We ran HSE06 on Pb2SnSTe2 in I4/mmm (at 4.5 GPa) and found that its calculated bandgap energy is 0.26 eV. When MoPt2 in P6/mmm is calculated with HSE06, the density of states within about 0.2 eV of the Fermi energy is 0.501 states/eV per atom and the average band velocity magnitude at E_F is 7.041 10⁵ m/s. We ran HSE06 on In5GaP3Sb3 in P3m1 (uniaxial strain ε = +1.2% along [0001]) and found that its calculated bandgap energy is 0.00 eV. When L12 NiPt3 in Pm-3m is calculated with PET-OMat-S (machine-learned potential), the E_form is -0.07 eV atom⁻¹. We ran PBEsol on double perovskite Sc2MnNiO6 and found that its E_form is -2.51 eV atom⁻¹. We ran PBEsol on Ga2B6N5P3 in P3m1 and found that its V/N is 9.4 Å³/atom. We ran WC on ScWMo4 in C2/m and found that its density of states within about 0.2 eV of the Fermi energy is 0.666 states/eV per atom. When TaMoRu2Ni2Si6 in Cm (+3% uniaxial strain along [001]) is calculated with PET-OMAD-S (machine-learned potential), the E_strain is 4.406 meV atom⁻¹ and the σ (uniaxial, tension positive) is 3.222 GPa. When antiperovskite Ba3SnO is calculated with MACE-MPA-0 (machine-learned potential), the polycrystalline longitudinal elastic wave velocity v_l is 3.641 km/s, the transverse elastic wave velocity in the polycrystal is 2.100 km/s and the θ_D^el is 216.1 K. We ran LDA on K2CaPbI6 in Fm-3m and found that its conduction-band effective mass is 0.32 mₑ. We ran MS-PBEl on C10H2I2O2S2 in P21/c (at 1.5 GPa) and found that its calculated bandgap energy is 0.88 eV. When MnCr3Ga4 in P4/mmm is calculated with r2SCAN, the net magnetic moment μ is 1.37 μB per atom. When C4H4GaI3N2 in P-1 (-1.2% (010) biaxial strain) is calculated with r2SCAN+D3(BJ) (remark: doubtful), the hole effective mass (harmonic mean over directions) is 1.948 mₑ. When Co3Al2 in R-3m (uniaxial strain ε = -0.8% along [0001]) is calculated with PBEsol, the density of states within about 0.2 eV of the Fermi energy is 1.099 states/eV per atom, the spin polarisation in the vicinity of the Fermi level is -67.25 %, the maximum spin magnetic moment on a single atom is 0.879 μ_B, the E_strain is 0.720 meV atom⁻¹ and the σ (uniaxial, tension positive) is -2.209 GPa. We ran r2SCAN on Pd2Pt2Al in I4/mmm (uniaxial strain ε = +3% along [100]) and found that its calculated bandgap energy is 0.00 eV. We ran r2SCAN on B2 MgLa and found that its bulk modulus K is 34 GPa. When CaK2Se2 in P-3m1 (+1.6% biaxial strain in (10-10), no Poisson relaxation) is calculated with HSE06, the average nearest-neighbor distance ⟨d_NN⟩ is 3.108 Å, the shortest Ca–neighbor distance in the first coordination shell is 3.143 Å and the longest Ca bond length in the first coordination shell is 3.188 Å. When Zr3Au2In in P4/mmm is calculated with MS2, the calculated bandgap energy is 0.00 eV. When ScPb2TaO6 in P4/mbm (-3% uniaxial strain along [100]) is calculated with HSE06, the V/N is 13.2 Å³/atom. Experimentally, unstrained CsBr (Pm-3m) has a band gap of 7.3 eV. We ran DD-r2SCANH on CsCl-type caesium bromide in Pm-3m (-2.4% (110) biaxial strain) and found that its calculated E_g (direct) is 7.156 eV. We ran r2SCAN on CsRb2CdF5 in Immm and found that its V/N is 20.9 Å³/atom. When carbon diselenide in Pa-3 is calculated with vdW-DF2, the V/N is 33.2 Å³/atom. When C40 chromium disilicide in P6222 (-1.5% (0001) biaxial strain) is calculated with HSE06, the (0001) out-of-plane strain is 0.809 %. We ran r2SCAN on Si4CSn3 in Pmm2 (+2% biaxial strain in (001), no Poisson relaxation) and found that its density of states within about 0.2 eV of the Fermi energy is 0.112 states/eV per atom, its E_strain is 8.543 meV atom⁻¹ and its half-trace of the in-plane stress tensor (compression negative) is 3.048 GPa.